At the SOGGA11 level, neutral V$_{\mathrm{Ge}}$ in YRhGe (Pnma) (24-atom cell) shows an average DOS within approximately ±0.4 eV of the Fermi level of 0.570 states/eV per atom.
At the DFT (r2SCAN) level, Cd$_{\mathrm{La}}$ (6-fold site) in La$_4$Ti$_3$O$_{12}$ (R$\bar{3}$) (1 in 8) shows a theoretical largest energy gap near the Fermi level of 3.442 eV and a theoretical energy gap between occupied and unoccupied states of 0.000 eV. Experimentally, undoped La4Ti3O12 (R-3) has a band gap of 3.95 eV (powder, diffuse reflectance onset).
At the HISS level, an isolated sheet of germanium(II) iodide (GeI$_2$) (R$\bar{3}$m) (3 layers) shows an electron affinity of 3.55 eV.
At the PBEsol+SOC level, the (100) surface of CeNi2P2 (I4/mmm) (7.8 Å film) shows a net magnetic moment μ of 0.08 μ_B/atom.
At the DFT-PBEsol level, ScHf$_3$Zn$_8$ (P3m1) shows an average DOS within approximately ±0.4 eV of the Fermi level of 0.873 states/eV per atom.
According to DFT-PBEsol, N$_{\mathrm{O}}$ (site 1 of 2) in NaCoNi$_2$O$_6$ (C2/m) (1 in 30) has a net spin magnetic moment per cell of 1 μB and a maximum local spin moment of 0.374 μB.
According to r2SCAN+SOC, Te substituting for S (site 1 of 2) in Sc4SiS3 (I4/mmm) (1 in 12) (remark: doubtful: it includes the strain energy of another functional's geometry) has a substitution energy E$_{sub}$ of 2.31 eV.
At the r2SCAN+SOC level, a Nb$_6$Mo(100) slab (C2/m) (5.1 Å film) shows an E$_{vac}$ − E$_F$ of 4.05 eV.
According to DFT-PBEsol, Se substituting for Te (site 1 of 3) in a sheet of Ta2Te3 (1 in 18) has an average DOS within approximately ±0.4 eV of the Fermi level of 0.372 states/eV per atom.
According to MGGAC, Ce$_{\mathrm{Mo}}$ in molybdenum (Mo) (1 in 32) (remark: doubtful) has an average DOS within approximately ±0.4 eV of the Fermi level of 0.627 states/eV per atom.
At the DFT (r2SCAN) level, Ga$_{\mathrm{Al}}$ in zinc aluminum telluride (ZnAl$_2$Te$_4$) (P$\bar{4}$2m) (1 in 8) shows a substitution energy E$_{sub}$ of 0.40 eV.
According to SCAN, neutral V$_{\mathrm{As}}$ (site 3 of 4) in Ga$_7$AlP$_4$As$_4$ (R3m) (48-atom cell) has a theoretical energy gap between occupied and unoccupied states of 0.000 eV.
At the HSE06+D3(BJ) level, Al$_{\mathrm{Ga}}$ (site 3 of 5) in In$_3$Ga$_5$TeSe$_7$ (P3m1) (1 in 15) (remark: doubtful) shows a theoretical largest energy gap near the Fermi level of 0.433 eV.
According to DFT (r2SCAN), Sc2NiGa (P4/mmm) has a volume per atom of 17.2 Å3/atom.
At the hybrid DFT (HSE06) level, Sb$_{\mathrm{Cu}}$ in 3R-copper aluminum dioxide (1 in 13) shows a unit-cell parameter a of 2.856 Å, a cell length c of 17.19 Å, a doped-site bond distance d$_{avg}$, averaged over the 2 nearest neighbours of 2.125 Å and a change in cell volume per atom of 1.643 %.
At the DFT-PBEsol level, Fe$_8$Pt$_7$Sb (Fmmm) (close pair) shows an average DOS within approximately ±0.4 eV of the Fermi level of 0.779 states/eV per atom, a degree of spin polarisation around E$_F$ of -44.55 %, a net spin magnetic moment per cell of 49.33 μB, a maximum local spin moment of 2.886 μB and a defect–defect interaction energy (negative if attractive) of 0.458 eV.
At the MACE-MPA-0 (machine-learned potential) level, HfTiCu$_3$ (P4/nmm) shows an E$_{form}$ of -0.13 eV/atom.
At the DFT-PBEsol level, a SrV$_3$O$_8$(100) slab (C2/m) (8.6 Å film) shows a surface energy γ of 1.09 J/m².
According to DFT-PBEsol, a SrMnPdAs$_2$(100) slab (I$\bar{4}$m2) (4.2 Å film) has an average nearest-neighbor distance of 2.529 Å, a film thickness t from the outermost nuclear positions of 5.282 Å and a shortest nearest-neighbor distance of 2.382 Å.
At the DFT (r2SCAN) level, a MnCo$_2$Ga$_3$(110) slab (P4/mmm) (5.9 Å film) (remark: doubtful) shows a surface energy γ of 1.43 J/m².
According to SOGGA, In$_5$GaAl$_2$N$_2$P$_6$ (Cm) (remark: doubtful: it includes the strain energy of another functional's geometry) has an E$_{mix}$ (ref. Ga$_3$AlNP$_3$ and In$_3$AlNP$_3$, both R3m) of -23.21 meV/atom.
At the r2SCAN+D3(BJ) level, a sheet of Pt4S2Se3Te3 (Cm) (1 layer) shows an average nearest-neighbor distance of 2.507 Å, a height difference Δz between the highest and lowest atoms of 8.271 Å, a unit-cell parameter a of 3.768 Å and a length of lattice vector b of 6.512 Å.
According to vdW-DF2, a slab cut parallel to the (001) plane of MoIr$_2$ (about 11 Å thick ({0001} on the underlying hexagonal axes)) has an E$_{vac}$ − E$_F$ of 4.68 eV.
According to HSEsol, a Pt$_2$Sn(100) slab (I4/mmm) (7.8 Å film) has an E$_{vac}$ − E$_F$ of 4.92 eV.
According to r2SCAN+D3(BJ)+SOC, a MgTiIrGa(110) slab (F$\bar{4}$3m) (19.7 Å film) has a theoretical bandgap of 0.00 eV.
According to SevenNet-0 (machine-learned potential), the (11-20) surface of NiCuAl3 (R3m) (6.9 Å film) has a surface energy γ of 1.15 J/m².
At the PBEsol+D3(BJ) level, Ga6Al2P4Sb3As (Cm) (remark: doubtful: it includes the strain energy of another functional's geometry) shows an E$_{mix}$ (ref. Ga$_3$AlP$_2$Sb$_2$ and Ga$_3$AlP$_2$As$_2$, both Pm) of 6.037 meV/atom.
According to DFT (r2SCAN), MgCdZn$_4$S$_6$ (P3m1) has a theoretical largest energy gap near the Fermi level of 2.215 eV and a theoretical energy gap between occupied and unoccupied states of 2.215 eV.
According to GW (G0W0 from r2SCAN), anorpiment (As2S3) (P-1) has a theoretical largest energy gap near the Fermi level of 2.749 eV and a theoretical energy gap between occupied and unoccupied states of 2.749 eV. In experiments on As2S3 (amorphous), the optical gap is 2.26 eV (298 K, photon energy where absorption coefficient is 100 cm-1).
At the TM level, TiVO$_4$ (I4$_1$md) shows an average DOS within approximately ±0.4 eV of the Fermi level of 0.284 states/eV per atom, a degree of spin polarisation around E$_F$ of 96.41 % and a maximum local spin moment of 0.991 μB.
At the hybrid DFT (HSE06) level, A15 Mo3Al (Pm-3n) shows an average DOS within approximately ±0.4 eV of the Fermi level of 0.364 states/eV per atom.
At the DFT (r2SCAN) level, a VNiGa(11$\bar{2}$0) slab (P$\bar{6}$m2) (10.1 Å film) shows an E$_{vac}$ − E$_F$ of 4.80 eV.